In2SnSe4 (Cc) was studied in r2SCAN+rVV10, where its K_0 equals 25 GPa. MgZr(SO4)3 (R-3) was studied in r2SCAN+U, scaled to measurement, where its photoluminescence (PL) emission energy of divalent manganese from r2SCAN with a Hubbard U correction equals 2.07 eV. ZrNb5C4(001) surface (C2/m) was studied in DFT-LDA, where its E_surf equals 3.01 J/m2. Within hybrid DFT (HSE06), Ba3Bi2RuO9 (P-1) is found to have a theoretical bandgap of 1.27 eV. Within r2SCAN+U, Y7Cu16MnO32 (C2) is found to have a K_0 of 168 GPa. Within DFT (r2SCAN), an interstitial H atom in perovskite-type LuRh3B is found to have a binding energy of a single interstitial H atom of 0.14 eV and a change in cell volume induced by one extra hydrogen atom of 2.0 Å^3. Within r2SCAN+rVV10, CsAgS3 (C2/c) is found to have a mean atomic volume of 27.1 Å3/atom. Within DFT (PBEsol), VW3 (Fm-3m) is found to have a net spin moment of 0.00 μB/atom. Within r2SCAN+rVV10, defect chalcopyrite HgAl2Se4 is found to have a shear modulus G of 22 GPa and an E-modulus of 55 GPa. B20 RhGe (P213) was studied in DFT (r2SCAN), where its ΔE for the lowest-energy site swap of two unlike atoms equals 2.73 eV. Sr2Bi2O2Te3(20-1) surface (C2/m) was studied in r2SCAN+rVV10, where its semi-local DFT electron affinity (EA) equals 3.73 eV and its ionisation potential from a semi-local functional equals 4.62 eV. AgScS2 (R3m) was studied in HSE06+D3, where its enthalpy of formation equals -1.45 eV/atom. Within the study of doping limits (r2SCAN+rVV10, against HSE06's band edges), Ga2SeS2 (I41md) is found to have an E_CBM − E_pin for n-type doping of 0.66 eV. Zr3Ti2Si3 (P63/mcm) was studied in DFT (r2SCAN), where its K_0 equals 139 GPa. V2MoO8 (Cmm2) was studied in DFT (r2SCAN), where its clamped-ion permittivity ε_∞ computed with the r2SCAN functional equals 5.85. A neutral Ag-site vacancy in Ag3PbSe4 (I-42m) was studied in r2SCAN+rVV10, where its vacancy-induced Δμ_tot equals 0.00 μB. chalcopyrite lithium selenoindate was studied in r2SCAN+rVV10, where its enthalpy of formation equals -1.03 eV/atom. wurtzite cadmium(II) selenide (P63mc) was studied in DD-RSH-CAM with spin-orbit coupling, where its theoretical bandgap equals 1.97 eV. In experiments on it, the band gap is 1.74 eV (hexagonal). Within DFT (r2SCAN), SiBr3F (Pnma) is found to have a mass per unit volume of 2.85 g/cm³, an energy above the lowest-energy combination of other phases of 17 meV atom⁻¹ and a cohesive energy per atom of 3.42 eV/atom. Within r2SCAN+rVV10, MgNiIr (Imma) is found to have a K_0 of 181 GPa. Within DFT (r2SCAN), In2Te2S(150) surface (Imm2) (remark: perhaps lowered by a distortion) is found to have an E_surf of 0.34 J/m2. Within the study of doping limits (r2SCAN, against HSE06's band edges), ZnBe2Te3 (Imm2) is found to have a p-type pinning level E_pin − E_VBM of -0.86 eV and an E_CBM − E_pin for n-type doping of 0.84 eV. Within DFT (r2SCAN), Rh2SnAs (Pmn21) is found to have a net spin moment of 0.00 μB/atom. zinc(II) sulfate (I-4) was studied in a hybrid's calculation of manganese's light (HSE06 ΔSCF on r2SCAN+U's structure, scaled to measurement), where its Mn²⁺ photoluminescence (PL) energy equals 2.372 eV.